Computed values

Cu$_{2}$CdSnTe$_{4}$ (space group I-42m, #121), Zn replacing Cd, 1 in 4 by PBEsol+D3(BJ) (remark: doubtful: it includes the strain energy of another functional's geometry) → substitution energy 0.1 eV
Ga4Al2P3Sb3 (space group P3m1), neutral Al vacancy (next to 3 P and 1 Sb), 36-atom cell, from the pure elements by DFT (r2SCAN) (remark: doubtful) → defect formation energy 3.5 eV
Zn3BN3 (space group P4/mmm) by DFT-PBEsol → volume 10 Å³ per atom
Y$_{2}$Pd$_{2}$In, slab model of the (100) surface, about 8 Å thick, with Ge for the outermost Pd by vdW-DF2 → density of states within about 0.2 eV of the Fermi level 0.633 states/eV per atom
ordered GaAs$_{0.875}$Sb$_{0.125}$ (space group Pm, #6), neutral As vacancy (site 4 of 7), 32-atom cell, from the pure elements by DFT (r2SCAN) → defect formation energy 3.5 eV
C54 TiSi2 (space group Fddd), (110) surface, 4.1 Å film by rMS-RPBEl (remark: doubtful: it includes the strain energy of another functional's geometry) → surface energy 2.0 J/m²
scheelite-type scandium vanadate (space group I4$_{1}$/a, #88), As replacing vanadium, 1 in 8 by vdW-DF (remark: doubtful: it includes the strain energy of another functional's geometry) → substitution energy 5.3 eV
bismuth triselenide (space group Cm, #8) by SCAN+rVV10 → volume 29 Å³ per atom [measured: Bi2Se3 (R-3m): volume 28.38 Å³/atom (diffraction)]